First-principles data

BaLuP₂O₈ [P3̄m1, No. 164] by r2SCAN+D4 -> cell volume per atom 15.5 A^3/atom
AuCu3 [I4/mmm], +1.5% uniaxial strain along [001] by PET-OMat-S (machine-learned potential) -> cell volume per atom 13.4 A^3/atom; vs observed: unstrained AuCu3 (Pm-3m): volume 13.08 Å³/atom (diffraction)
cinnabar-type HgSe [P3221], at 1 GPa by PET-MAD-S 1.6+D3(BJ) (machine-learned potential) -> cell volume per atom 25.8 A^3/atom; vs observed: HgSe (F-43m) at ambient pressure: volume 28.07 Å³/atom (diffraction)
intermetallic Ti₂MnAu₉ [P4/mmm, No. 123] by PET-OMat-S (machine-learned potential) -> cell volume per atom 17.6 A^3/atom
K2Au2SnTe4 [C222] by GGA-PBEsol -> cell volume per atom 31.4 A^3/atom
C₁₂H₈O₄S₄ [C222₁, No. 20] by rVV10 -> cell volume per atom 10.8 A^3/atom; vs observed: volume 11.22 Å³/atom (293 K, diffraction)
cobalt platinum nickel silicide CoPtNi₂Si₄ [I4mm, No. 107], -1.2% biaxial strain parallel to (001) by HSE06 hybrid DFT -> cell volume per atom 11.8 A^3/atom
Yb₄As₂O [I4/mmm, No. 139] by GGA-PBEsol -> cell volume per atom 21.0 A^3/atom
intermetallic Au₂Cu₃ [R3̄m, No. 166] by r2SCAN meta-GGA -> cell volume per atom 14.3 A^3/atom
PbH₃Br [Cmc2₁, No. 36], under 2.5 GPa pressure by DFT-LDA -> cell volume per atom 15.4 A^3/atom
tantalum tungsten tin sulfide TaWSn₂S₈ [P3m1, No. 156] by rVV10 -> cell volume per atom 21.2 A^3/atom
InAl3As4 [Pmm2] by PET-OMat-S+D3(BJ) (machine-learned potential) -> cell volume per atom 24.0 A^3/atom